DFT results

* Ga₄SiTe₄ (I-4): HSEsol calculated band gap 1.63 eV
* Ca₂La(O₂)₂F₃ (Cmcm): r2SCAN calculated band gap 4.05 eV
* ScTaCN (P4/mmm): r2SCAN calculated band gap 0.00 eV
* Cu₂CdSiTeS₃ (Cm): HSE06 calculated band gap 1.73 eV
* rhombohedral BTO: G0W0 with spin-orbit coupling calculated band gap 4.07 eV [measured: BaTiO3 (P4mm): band gap = 3.2 eV]
* Cd₂NiO₄ (C2/m): r2SCAN+U calculated band gap 0.35 eV
* Y₆N₅ (C2/m): r2SCAN calculated band gap 0.00 eV
* SrBe₁₅O₁₆ (P3): r2SCAN calculated band gap 4.93 eV
* Cu₂AuTaTe₄ (P-42m): HSE06 calculated band gap 1.46 eV
* CsIn₃Te₄ (C2/c): HSEsol calculated band gap 1.57 eV
* Sr4BiO7 (P21): r2SCAN calculated band gap 1.14 eV
* GeSi₂ (I-4m2): DD-RSH-CAM with spin-orbit coupling calculated band gap 0.95 eV